[DFT (r2SCAN)] Rb5NaS2Te (P4/mmm): volume per atom = 49.9 Å³ per atom
[DFT (PBEsol)] CuAlSTe (Cc, No. 9), +1% (001) biaxial strain: volume per atom = 22.2 Å³ per atom
[DFT (LDA)] BiTeF (P3m1, No. 156), under uniaxial strain of +1.6% in the [11-20] direction (remark: doubtful: it relaxed to a cell whose proportions differ from the given one's by over 8%): volume per atom = 23.0 Å³ per atom
[DFT (r2SCAN)] NbP2 (C2/m, No. 12), under uniaxial strain of +3.6% in the [010] direction: volume per atom = 16.4 Å³ per atom
[DFT (r2SCAN)] KInO2 (P-3m1, No. 164): volume per atom = 14.7 Å³ per atom
[DFT (PBEsol)] Li3TaO4 (C2/m, No. 12): volume per atom = 9.3 Å³ per atom [measured: Li3TaO4 (C2/c): volume 9.39 Å³/atom (diffraction)]
[r²SCAN+D3(BJ)] Sc3As2S (Immm, No. 71), at 10 gigapascals: volume per atom = 17.7 Å³ per atom
[PBEsol+D3(BJ)] AgHS (Aem2, No. 39) (remark: doubtful: it relaxed to a cell whose proportions differ from the given one's by over 8%): volume per atom = 16.4 Å³ per atom